Mg6CuSb (Amm2, #38)
functional: PBEsol
V/N: 21.0 Å3/atom

HfWNi2 (Pmmm, #47)
functional: PBE
V/N: 14.6 Å3/atom

CdZnSSe (P3m1, #156), uniaxial [0001] strain of -2.4%
functional: LDA
V/N: 22.3 Å3/atom

Mn3CoNi4 (Cmmm, #65)
functional: PET-OMat-S (machine-learned potential)
V/N: 11.8 Å3/atom

Al3PAs2 (Imm2, #44)
functional: PBE
V/N: 22.7 Å3/atom

Te2MoO9 (Cmmm)
functional: PBE
V/N: 15.0 Å3/atom

BaCaTi2O6 (P4/mmm, #123), uniaxial [110] strain of +0.5%
functional: PET-OMAD-S (machine-learned potential)
V/N: 12.0 Å3/atom

Mg6ZnO7 (R-3m), +0.5% biaxial strain in the (11-20) plane
functional: PBE
V/N: 9.7 Å3/atom

cubic CaZrO3
functional: RPBE
V/N: 14.5 Å3/atom
experiment: volume 12.99 Å³/atom (diffraction)

cubic perovskite RbMgF3 (Pm-3m, #221)
functional: PBEsol
V/N: 13.3 Å3/atom

CrNbF6 (I4/mmm), +1.5% biaxial strain in the (001) plane
functional: r²SCAN
V/N: 17.5 Å3/atom
experiment: unstrained CrNbF6 (I4/mmm): volume 16.22 Å³/atom (293 K, diffraction)

LiBiO3 (R-3c, #167), 4 GPa
functional: PBEsol
V/N: 11.6 Å3/atom

TaNb2N3 (Cm), +1.5% biaxial strain in the (001) plane
functional: PET-OMAD-S (machine-learned potential)
V/N: 10.9 Å3/atom

ordered Sn0.5Ge0.5 (Imm2, #44)
functional: MACE-MPA-0 (machine-learned potential)
V/N: 29.1 Å3/atom

cubic perovskite PbTiO3, 10 GPa
functional: rev-vdW-DF2
V/N: 11.7 Å3/atom
experiment: PbTiO3 (P4mm) at ambient pressure: volume 12.68 Å³/atom (298 K, diffraction)

zinc-blende ZnTe, biaxially strained by +1% in the (111) plane
functional: bond-order (force field)
V/N: 27.7 Å3/atom
experiment: unstrained ZnTe (F-43m): volume 28.08 Å³/atom (diffraction)

antifluorite Rb2S (Fm-3m), -3% biaxial strain in the (001) plane
functional: LDA
V/N: 34.4 Å3/atom
experiment: unstrained Rb2S (Fm-3m): volume 37.31 Å³/atom (diffraction)

Cd2InGaO5 (P63/mmc, #194), biaxially strained by -0.8% in the (10-10) plane
functional: MACE-MPA-0 (machine-learned potential)
V/N: 14.0 Å3/atom

BaAl2ZrO6 (I-42m, #121)
functional: revTPSS
V/N: 10.8 Å3/atom

ZrMoN2 (P-6m2, #187)
functional: PET-OMAD-S (machine-learned potential)
V/N: 10.8 Å3/atom

Ta3VO10 (Pm, #6), biaxially strained by -1.5% in the (100) plane
functional: PET-MAD-S 1.6 (machine-learned potential)
V/N: 13.1 Å3/atom

orthorhombic CuSe, biaxially strained by +1.6% in the (001) plane
functional: PBEsol
V/N: 19.4 Å3/atom
experiment: unstrained CuSe (P63/mmc): volume 19.31 Å³/atom (diffraction)

BaSrHf2O6 (P4/mmm), +1.6% biaxial strain in the (110) plane
functional: PBEsol
V/N: 14.3 Å3/atom

InAlN2 (Pmn21)
functional: PBEsol
V/N: 12.7 Å3/atom

K6ZnS4 (P63mc, #186), uniaxial [11-20] strain of -1.5%
functional: MACE-MPA-0 (machine-learned potential)
V/N: 29.3 Å3/atom

MnFe5 (P-3m1), +1.5% biaxial strain in the (0001) plane
functional: MEAM (force field)
V/N: 12.1 Å3/atom

CaSrTi2O6 (P4mm, #99)
functional: WC
V/N: 11.7 Å3/atom

Hg4S2SeTe (P3m1, #156), ordered P3m1 structure with 10% unlike-atom pairs
functional: PBE
V/N: 30.4 Å3/atom

Nb4SiCN2 (C2/m, #12)
functional: PBE
V/N: 13.6 Å3/atom

Mo (P63/mmc, #194)
functional: MACE-MPA-0 (machine-learned potential)
V/N: 16.2 Å3/atom
experiment: Mo (Im-3m): volume 15.59 Å³/atom (diffraction)

zinc-blende SiGe (F-43m)
functional: LDA
V/N: 20.8 Å3/atom

LiPtIn2 (Fm-3m, #225)
functional: vdW-DF-cx
V/N: 17.9 Å3/atom